Q: What does PET-MAD-S 1.6 (machine-learned potential) give for YSc2AlN4 [R3m, no. 160] (remark: without LO-TO splitting)?
A: The highest phonon wavenumber at q = 0 (without LO–TO splitting) is 703 1/cm.

Task: estimate the PET-OMat-S (machine-learned potential) result for MnFe2Co [P3m1, no. 156] (remark: without LO-TO splitting).
Answer: highest phonon wavenumber at q = 0 (without LO–TO splitting) 274 1/cm

Q: What does DFT-PBE give for ordered NiGe0.5Si0.5 [Pmc2_1, no. 26] (remark: without LO-TO splitting)?
A: The highest phonon wavenumber at q = 0 (without LO–TO splitting) is 366 1/cm.

Q: What does SevenNet-0+D3(BJ) (machine-learned potential) give for MgGeBr6 [R3, no. 146] (remark: without LO-TO splitting)?
A: The highest phonon wavenumber at q = 0 (without LO–TO splitting) is 257 1/cm.

Task: estimate the PET-OMat-S (machine-learned potential) result for In5P2AsSb2 [Cm, no. 8] (remark: without LO-TO splitting).
Answer: highest phonon wavenumber at q = 0 (without LO–TO splitting) 294 1/cm

Task: estimate the PET-OMat-S (machine-learned potential) result for Ta2NbCo9 [P-3m1, no. 164] (remark: without LO-TO splitting).
Answer: highest phonon wavenumber at q = 0 (without LO–TO splitting) 258 1/cm

Task: estimate the DFT-PBEsol result for In2AlP2As [P3m1, no. 156] (remark: without LO-TO splitting).
Answer: highest phonon wavenumber at q = 0 (without LO–TO splitting) 372 1/cm

Task: estimate the DFT-PBEsol result for YPb2VO6 [Amm2, no. 38] (remark: without LO-TO splitting).
Answer: highest phonon wavenumber at q = 0 (without LO–TO splitting) 823 1/cm

Task: estimate the PET-OMat-S+D3(BJ) (machine-learned potential) result for Ga4AlAs5 [I-4] (remark: without LO-TO splitting).
Answer: highest phonon wavenumber at q = 0 (without LO–TO splitting) 350 1/cm

Task: estimate the PET-OMat-S (machine-learned potential) result for MnVO4 [Cmmm] (remark: without LO-TO splitting).
Answer: highest phonon wavenumber at q = 0 (without LO–TO splitting) 673 1/cm

Task: estimate the PBE+D3(BJ) result for ordered Mg0.5Hg0.5I2 [P2_1/m, no. 11] (remark: without LO-TO splitting).
Answer: highest phonon wavenumber at q = 0 (without LO–TO splitting) 296 1/cm

Task: estimate the DFT-PBEsol result for Ni2PAs [C2/m] (remark: without LO-TO splitting).
Answer: highest phonon wavenumber at q = 0 (without LO–TO splitting) 361 1/cm

Task: estimate the PET-OMat-S (machine-learned potential) result for chromium(III) telluride [R-3, no. 148] (remark: without LO-TO splitting).
Answer: highest phonon wavenumber at q = 0 (without LO–TO splitting) 221 1/cm

Task: estimate the SevenNet-l3i5 (machine-learned potential) result for Mg2SnS3 [Immm, no. 71] (remark: without LO-TO splitting).
Answer: highest phonon wavenumber at q = 0 (without LO–TO splitting) 252 1/cm

Task: estimate the PBE+D3(BJ) result for ordered GaTe0.5Se0.5 [P3m1, no. 156] (remark: without LO-TO splitting).
Answer: highest phonon wavenumber at q = 0 (without LO–TO splitting) 294 1/cm

Task: estimate the DFT-PBEsol result for Be3ZnS2Se2 [R3m] (remark: without LO-TO splitting).
Answer: highest phonon wavenumber at q = 0 (without LO–TO splitting) 612 1/cm

Q: What does PET-MAD-S 1.6 (machine-learned potential) give for Ga2Al2As3Sb [R3m, no. 160] (remark: without LO-TO splitting)?
A: The highest phonon wavenumber at q = 0 (without LO–TO splitting) is 365 1/cm.

Task: estimate the DFT-PBE result for Al5P3As2 [R3m] (remark: without LO-TO splitting).
Answer: highest phonon wavenumber at q = 0 (without LO–TO splitting) 452 1/cm

Task: estimate the DFT-PBEsol result for TaAsP [C2/m, no. 12] (remark: without LO-TO splitting).
Answer: highest phonon wavenumber at q = 0 (without LO–TO splitting) 379 1/cm

Q: What does SevenNet-0 (machine-learned potential) give for ordered Hf0.75Zr0.25N [Imm2, no. 44] (remark: without LO-TO splitting)?
A: The highest phonon wavenumber at q = 0 (without LO–TO splitting) is 632 1/cm.

Q: What does PET-OMat-S (machine-learned potential) give for CoCu [C2/m] (remark: without LO-TO splitting)?
A: The highest phonon wavenumber at q = 0 (without LO–TO splitting) is 275 1/cm.

Task: estimate the PET-MAD-S 1.6 (machine-learned potential) result for copper gallium sulfide [Pmn2_1, no. 31] (remark: without LO-TO splitting).
Answer: highest phonon wavenumber at q = 0 (without LO–TO splitting) 411 1/cm
Measurements on CuGaS2 (chalcopyrite, I-42d) find a highest zone-centre phonon of 372 cm⁻¹ (Raman spectroscopy).

Task: estimate the PET-OMAD-S (machine-learned potential) result for TiWC [P3m1, no. 156] (remark: without LO-TO splitting).
Answer: highest phonon wavenumber at q = 0 (without LO–TO splitting) 684 1/cm

Q: What does DFT-PBEsol give for HfTaC2 [P4/mmm, no. 123] (remark: without LO-TO splitting)?
A: The highest phonon wavenumber at q = 0 (without LO–TO splitting) is 639 1/cm.

Task: estimate the MACE-MPA-0 (machine-learned potential) result for WTiO4 [Pmn2_1, no. 31] (remark: doubtful: it relaxed to a cell whose proportions differ from the given one's by over 8%; without LO-TO splitting).
Answer: highest phonon wavenumber at q = 0 (without LO–TO splitting) 679 1/cm

Task: estimate the MACE-MPA-0 (machine-learned potential) result for MoGeSi [C2/m, no. 12] (remark: without LO-TO splitting).
Answer: highest phonon wavenumber at q = 0 (without LO–TO splitting) 369 1/cm

Task: estimate the DFT-PBE result for CoNiGeSi [Pmm2] (remark: without LO-TO splitting).
Answer: highest phonon wavenumber at q = 0 (without LO–TO splitting) 358 1/cm

Q: What does DFT-PBEsol give for In2Ga2AlAs5 [R3m, no. 160] (remark: without LO-TO splitting)?
A: The highest phonon wavenumber at q = 0 (without LO–TO splitting) is 359 1/cm.

Task: estimate the DFT-PBEsol result for RuNiSi2 [P2_1, no. 4] (remark: without LO-TO splitting).
Answer: highest phonon wavenumber at q = 0 (without LO–TO splitting) 440 1/cm

Task: estimate the PBE+D3(BJ) result for InAlS3 [Cm, no. 8] (remark: without LO-TO splitting).
Answer: highest phonon wavenumber at q = 0 (without LO–TO splitting) 426 1/cm

Q: What does PET-OMat-S (machine-learned potential) give for ZrCuInBi [P4/nmm, no. 129] (remark: without LO-TO splitting)?
A: The highest phonon wavenumber at q = 0 (without LO–TO splitting) is 173 1/cm.

Q: What does PET-OMat-S (machine-learned potential) give for Y2ScInN4 [P4mm, no. 99] (remark: without LO-TO splitting)?
A: The highest phonon wavenumber at q = 0 (without LO–TO splitting) is 590 1/cm.